{"formula": "CdCl2-type nickel chloride", "case": "-2% biaxial strain in the (0001) plane", "xc": "vdW-DF-C09", "cell volume per atom [A^3/atom]": 18, "measured": "unstrained NiCl2 (R-3m): volume = 20.31 Å³/atom (diffraction)"}
{"formula": "Ni8PdPtFe2", "sg": "Pm", "xc": "EAM (force field)", "remark": "without LO-TO splitting", "maximum zone-center phonon frequency (no LO-TO splitting) [cm⁻¹]": 298}
{"formula": "CrZrN2", "sg": "P-3m1", "xc": "SevenNet-l3i5 (machine-learned potential)", "remark": "not the ground state", "bulk modulus B [GPa]": 180}
{"formula": "Y2Cl3", "sg": "C2/m", "case": "+3.6% biaxial strain in the (001) plane", "xc": "AM05", "remark": "doubtful", "hole effective mass (harmonic mean over directions) [m₀]": 2.669}
{"formula": "HfAl2SrO6", "sg": "P4/mmm", "case": "at 1.5 GPa", "xc": "DFT (PBE)", "unit-cell parameter a [Å]": 3.709, "c lattice constant [Å]": 7.435, "theoretical density [g/cm^3]": 6.755, "nearest-neighbor distance averaged over all atoms [Å]": 1.992, "shortest center-to-vertex distance in the Hf coordination polyhedron [Å]": 2.456, "longest Hf bond length in the first coordination shell [Å]": 2.623}
{"formula": "PtTe2", "sg": "P-3m1", "xc": "revPBE", "N(E) within ~0.2 eV of EF [states/eV per atom]": 0.414, "average Fermi velocity [10⁵ m/s]": 5.005}
{"formula": "hafnium titanate (HfTiO4)", "sg": "C2/m", "case": "+3% uniaxial strain along [010]", "xc": "DFT (PBE)", "remark": "doubtful", "hole effective mass (harmonic mean over directions) [m₀]": 1.901}
{"formula": "SiGeC14", "sg": "Imm2", "xc": "WC", "calculated minimum vertical band gap [eV]": 1.471}
{"formula": "w-boron arsenide", "xc": "PBE0", "calculated E_gap [eV]": 2.5, "measured": "BAs (zincblende, F-43m): band gap = 1.82 eV"}
{"formula": "Al5InP6", "sg": "Pmm2", "xc": "r2SCAN meta-GGA", "cell volume per atom [A^3/atom]": 21}
{"formula": "Al3GaIn2P6", "sg": "P-4m2", "xc": "GFN1-xTB (tight binding)", "cell volume per atom [A^3/atom]": 23}
{"formula": "B2NP", "sg": "R-3m", "xc": "BLYP", "ΔHf [eV atom⁻¹]": 1.3}
{"formula": "ZnMgTe2", "sg": "Pmn21", "xc": "DFT (PBE)", "unit-cell parameter a [Å]": 4.468, "lattice constant b [Å]": 7.811, "c lattice constant [Å]": 7.319, "theoretical density [g/cm^3]": 4.484, "nearest-neighbor distance averaged over all atoms [Å]": 2.713}
{"formula": "ScNbPt2", "sg": "Amm2", "xc": "MACE-MPA-0 (machine-learned potential)", "lowest ω_opt(Γ) (< 0 if imaginary) [cm⁻¹]": 71.18}
{"formula": "LaYAl2O6", "sg": "I-42m", "case": "+2.4% uniaxial strain along [110]", "xc": "DFT (PBEsol)", "cell volume per atom [A^3/atom]": 11}
{"formula": "Ga2NP", "sg": "P-6m2", "case": "on the lattice of Al2NP", "xc": "rev-vdW-DF2", "remark": "doubtful", "N(E) within ~0.2 eV of EF [states/eV per atom]": 0.075}
{"formula": "CdAl", "sg": "R-3m", "xc": "DFT (PBEsol)", "N(E) within ~0.2 eV of EF [states/eV per atom]": 0.361, "modulus of rigidity (Hill average) [GPa]": 18.47, "modulus of elasticity (Hill average) [GPa]": 50.89, "energy per atom referenced to the Fd-3m structure [meV per atom]": -95.75, "VRH Poisson's ratio": 0.377, "speed of sound (longitudinal, polycrystalline) [km/s]": 3.922}
{"formula": "Mg3ZnSn2O8", "sg": "R-3m", "xc": "PBEsol+D3(BJ)", "ΔHf [eV atom⁻¹]": -2.2}
{"formula": "Sc2AsPO8", "sg": "I-4m2", "case": "+1.5% biaxial strain in the (001) plane, other dimensions held", "xc": "DFT (PBEsol)", "hole effective mass (harmonic mean over directions) [m₀]": 2.943, "strain energy [meV per atom]": 4.283, "avg. in-plane stress (+ = tension) [GPa]": 4.232}
{"formula": "Zn2Ni2SbAs", "sg": "P4mm", "case": "-0.5% uniaxial strain along [001]", "xc": "DFT (PBEsol)", "unit-cell parameter a [Å]": 3.576, "c lattice constant [Å]": 6.835, "theoretical density [g/cm^3]": 8.454, "nearest-neighbor distance averaged over all atoms [Å]": 2.530, "shortest center-to-vertex distance in the As coordination polyhedron [Å]": 2.549, "longest As bond length in the first coordination shell [Å]": 2.604}
{"formula": "Ag2PNS4", "sg": "Cm", "case": "+1.6% biaxial strain in the (001) plane", "xc": "PBE+D3(BJ)", "N(E) within ~0.2 eV of EF [states/eV per atom]": 0.370, "strain energy [meV per atom]": 0.414, "avg. in-plane stress (+ = tension) [GPa]": 0.263}
{"formula": "AlAgLi2", "sg": "Fm-3m", "xc": "DFT (PBE)", "N(E) within ~0.2 eV of EF [states/eV per atom]": 0.311, "average Fermi velocity [10⁵ m/s]": 10.30, "modulus of rigidity (Hill average) [GPa]": 19.49, "modulus of elasticity (Hill average) [GPa]": 50.94, "single-crystal elastic constant C11 [GPa]": 48.69, "single-crystal elastic constant C12 [GPa]": 41.52}
{"formula": "AlB3N4", "sg": "P-4m2", "case": "+3% biaxial strain in the (110) plane, other dimensions held", "xc": "DFT-LDA", "hole effective mass (harmonic mean over directions) [m₀]": 0.777, "strain energy [meV per atom]": 28.65, "avg. in-plane stress (+ = tension) [GPa]": 21.70}
{"formula": "MoWSi4", "sg": "C2/m", "case": "+0.75% biaxial strain in the (001) plane", "xc": "DFT (PBE)", "longest W bond length in the first coordination shell [Å]": 2.654, "out-of-plane strain ε⊥ for the (001) orientation [%]": -0.338}
{"formula": "BiSbTe3", "case": "sheet, +1.5% biaxial strain in its plane", "xc": "DFT (PBEsol)", "E_vac − E_CBM [eV]": 4.6}
{"formula": "MgZnSe2", "sg": "Pmn21", "xc": "SevenNet-0+D3(BJ) (machine-learned potential)", "remark": "without LO-TO splitting", "maximum zone-center phonon frequency (no LO-TO splitting) [cm⁻¹]": 282}
{"formula": "GaInAsBi", "sg": "Pmm2", "case": "on the lattice of GaInAsSb", "xc": "DFT (PBEsol)", "nearest-neighbor distance averaged over all atoms [Å]": 2.570, "⟨dNN⟩ (Bi site, 4-fold coordination) [Å]": 2.735}
{"formula": "Al3NP2", "sg": "P3m1", "case": "on the lattice of Ga3NP2", "xc": "DFT (PBEsol)", "bulk modulus B [GPa]": 97}
{"formula": "Ga2InPAs2", "sg": "P3m1", "case": "-3.6% uniaxial strain along [1-100]", "xc": "DFT (PBE)", "unit-cell parameter a [Å]": 4.010, "c lattice constant [Å]": 10.18, "theoretical density [g/cm^3]": 4.979, "nearest-neighbor distance averaged over all atoms [Å]": 2.455, "shortest center-to-vertex distance in the P coordination polyhedron [Å]": 2.390, "longest P bond length in the first coordination shell [Å]": 2.471}
{"formula": "Zn5HgTe6", "sg": "Cm", "case": "-2% biaxial strain in the (100) plane", "xc": "DFT (PBEsol)", "calculated minimum vertical band gap [eV]": 0.832}
{"formula": "WMoO6", "sg": "Pm", "xc": "DFT-LDA", "cell volume per atom [A^3/atom]": 12}
{"formula": "O3-sodium cobalt oxide", "sg": "R-3m", "xc": "revPBE", "bulk modulus B [GPa]": 137}